According to HSE, C7H11N3O2S [P-1] has a calculated min. direct gap of 4.33 eV and a calculated band gap including spin-orbit coupling of 4.31 eV. According to HSE, PtIn₆Si₂O₉ [Fm3̄m, #225] has a calculated min. direct gap of 2.75 eV, a calculated band gap including spin-orbit coupling of 2.65 eV and a calculated smallest same-k valence-to-conduction gap with SOC of 2.67 eV. According to r²SCAN+rVV10, C16H26Cl2CoN2O2 [P-1] has a calculated min. direct gap of 1.83 eV. According to HSE, CrPS4 [C2/m] has a calculated min. direct gap of 2.21 eV. Measurements on CrPS4 (C2/m) find an optical gap of 1.4 eV (optical absorption edge). At the HSE level, BaAg₂VS₄ [I222, #23] shows a calculated min. direct gap of 0.42 eV. At the r²SCAN+U+rVV10 level, Mn3F8 [Cc] shows a calculated min. direct gap of 1.57 eV. According to HSE, Rb₂Se₂O₇ [C2/c, #15] has a calculated min. direct gap of 5.42 eV and a calculated band gap including spin-orbit coupling of 5.37 eV. At the HSE level, Ba₂UNbO₆ [C2/m, #12] shows a calculated min. direct gap of 1.04 eV. At the r²SCAN level, NaCaPS₄ [P2₁/m, #11] shows a calculated min. direct gap of 2.97 eV. According to r²SCAN, Li2Ca3MgSi2N6 [C2/m] has a calculated min. direct gap of 3.12 eV. At the r²SCAN level, RaAm(PO4)2 [C2/c] shows a calculated min. direct gap of 0.63 eV and a calculated band gap including spin-orbit coupling of 0.62 eV. At the HSE level, Cs₂Mn₃Cl₈ [C2/m, #12] shows a calculated min. direct gap of 4.96 eV. At the HSE level, Ra₂BiAmO₆ [C2/m, #12] shows a calculated min. direct gap of 1.47 eV. At the HSE level, BaSb [P6̄2m, #189] shows a calculated min. direct gap of 1.16 eV, a calculated band gap including spin-orbit coupling of 0.52 eV and a calculated smallest same-k valence-to-conduction gap with SOC of 1.07 eV. According to HSE, C₁₈H₁₃N₃ [P1̄, #2] has a calculated min. direct gap of 2.82 eV and a calculated band gap including spin-orbit coupling of 2.80 eV. At the HSE level, RbPuGe₂Br₈ [P1̄, #2] shows a calculated min. direct gap of 2.97 eV.